C15 TaV2: theory against experiment

Volume
- calculated, BEEF-vdW: 15.14 Å³/atom
- calculated, revPBE: 15.33 Å³/atom
- calculated, rVV10: 15.31 Å³/atom
- calculated, vdW-DF3-opt1: 14.64 Å³/atom
- calculated, r²SCAN: 14.91 Å³/atom
- calculated, PBE0: 14.76 Å³/atom
- calculated, HSE: 14.75 Å³/atom
- calculated, PET-OMAD-S (machine-learned potential): 14.59 Å³/atom
- calculated, HSE06+D3: 14.06 Å³/atom
- calculated, GGA-PBEsol: 14.61 Å³/atom
- calculated, vdW-DF-cx: 14.64 Å³/atom
- calculated, HSEsol: 14.43 Å³/atom
- calculated, LDA: 14.24 Å³/atom
- calculated, GGA-PBE: 15.12 Å³/atom
- experiment: 15.29 Å³/atom (diffraction)

Superconducting temperature
- calculated, PBEsol with spin–orbit coupling, by Allen and Dynes formula: 5.8 K
- calculated, PBEsol with spin–orbit coupling, by McMillan's formula: 5.6 K
- calculated, r²SCAN: 14 K
- calculated, r2SCAN, by McMillan's formula: 14 K
- calculated, r2SCAN, by Allen and Dynes formula: 15 K
- calculated, PBEsol with spin–orbit coupling: 5.1 K
- experiment: 3.6 K (C-15)